{"compound": "PtAg3Cu4", "space_group": "Pmm2, No. 25", "system": "(010) biaxial strain, ε = -0.75%", "method": "r2SCAN meta-GGA", "density of states within about 0.2 eV of the Fermi level [states/eV per atom]": 0.233, "energy relative to the unstrained cell [meV/atom]": 0.871, "mean in-plane stress, positive in tension [GPa]": -1.275}
{"compound": "SrCF", "space_group": "C2/m, No. 12", "system": "under biaxial strain of -4.5% in the (001) plane, other dimensions fixed", "method": "GW (G0W0@HSE06)", "calculated smallest direct gap [eV]": 6.669}
{"compound": "NpCuSe2", "space_group": "P21/c, No. 14", "method": "GGA-PBEsol", "volume [Å³ per atom]": 20.0, "measured": "volume 21.90 Å³/atom (100 K, diffraction)"}
{"compound": "CaMgNiGa2", "space_group": "P4/mmm, No. 123", "system": "at p = 6 GPa", "method": "DFT-LDA", "density of states within about 0.2 eV of the Fermi level [states/eV per atom]": 0.485}